DFT results

crystal; space group; system; theory; remark; magnetic moment [μB/atom]; measured
ZrMnPt2; I4/mmm; (100) surface, 6.0 Å film; r²SCAN; -; 1.09; -
MgZn2NiO4; Cmmm; -; vdW-DF-cx+U+SOC; -; 0.25; -
PtPu2 (010); Pnma; 8.2 Å film; GGA-PBEsol; -; 3.86; -
CrNbCN; R3m; (11-20) surface, 7.6 Å film; HSE12s; -; 0.52; -
AlMg3Y3Zn2; -; film with its surfaces parallel to the (10-10) planes, about 13 Å thick (on the ordered crystal's own axes), with Gd for the outermost Y; HSE; -; 0.99; -
AlCe; Cmcm; -; HSE12; -; 0.51; saturation moment per atom = 0.8 μB (in a saturating field, 2 K, magnetisation at 140 kOe)
CrS6V2; C2/m; two-dimensional crystal, 2 layers; LDA; doubtful: the cells may differ in a second way, such as a distortion that only some of them made, so their differences needn't come from the stated change; 0.20; -
Co3Ir2; I4/mmm; -; GGA-PBEsol; -; 0.95; -